First-principles data

WTe4O5F20 (No. 2) | HSE06 hybrid DFT | calculated E_gap: 5.3 eV
CaLaAl3O7 (P21) | HSE06 hybrid DFT | calculated E_gap: 6.0 eV
sodium bismuth sulfide (No. 12) | HSE06 with spin-orbit coupling | calculated E_gap: 0.6 eV; vs experiment: NaBiS2 (alloy, Fm-3m): band gap = 1.4 eV (nanostructure, optical absorption)
Ba2Sc2O5 (P4/mmm) | DFT (PBEsol) | calculated E_gap: 1.6 eV
LaCu2Si2 (No. 139) | r2SCAN meta-GGA | calculated E_gap: 0.0 eV; vs experiment: band gap = 0 eV (ThCr2Si2 type, a metal, no gap)
1T-HfSe2 (P-3m1) | an optimally tuned hybrid with spin-orbit coupling | calculated E_gap: 1.2 eV; vs experiment: band gap = 1.1 eV
Rb31BaAcTi7O32 (No. 1) | r2SCANh | calculated E_gap: 3.1 eV
Cu2Zn3SiS6 (C2) | HSE06 hybrid DFT | calculated E_gap: 2.6 eV
Cs2HfTa3O9F3 (P-43m) | HSE06 hybrid DFT | calculated E_gap: 5.5 eV
ordered YGa0.5Al0.5S3 (No. 160) | HSE06+D3 | calculated E_gap: 2.1 eV
AsP3S6 (Pc) | HSE06+D3 | calculated E_gap: 2.9 eV
CaMg3Se4 (No. 164) | HSE06 hybrid DFT | calculated E_gap: 3.1 eV
Rb14Si4Te3F24 (No. 146) | r2SCAN meta-GGA | calculated E_gap: 3.0 eV
monoclinic gallium telluride (No. 12) | HSE06 hybrid DFT | calculated E_gap: 1.9 eV; vs experiment: band gap = 1.8 eV (layered, 0 K)
CsGaTe2 (No. 122) | r2SCAN+rVV10 | calculated E_gap: 1.7 eV
LiHgGaGeP4 (No. 82) | r2SCAN+rVV10 | calculated E_gap: 1.4 eV
cubic sodium tungstate | HSE06 hybrid DFT | calculated E_gap: 6.8 eV
C12A7 (No. 82) | HSE06 hybrid DFT | calculated E_gap: 3.2 eV; vs experiment: Ca12Al14O33 (I-43d): band gap = 7.0 eV (stoichiometric insulating C12A7, approximate)
FePd13 (No. 12) | r2SCAN meta-GGA | calculated E_gap: 0.0 eV
Ta2Fe3AlSb (No. 62) | r2SCAN meta-GGA | calculated E_gap: 0.5 eV
CdBeS2 (No. 29) | HSE06 hybrid DFT | calculated E_gap: 3.6 eV
Fe6BAs2 (P-62m) | r2SCAN meta-GGA | calculated E_gap: 0.0 eV
LaTa8C8 (Cmmm) | r2SCAN meta-GGA | calculated E_gap: 0.0 eV
Zn35SnTe36 (No. 156) | HSE06 hybrid DFT | calculated E_gap: 1.3 eV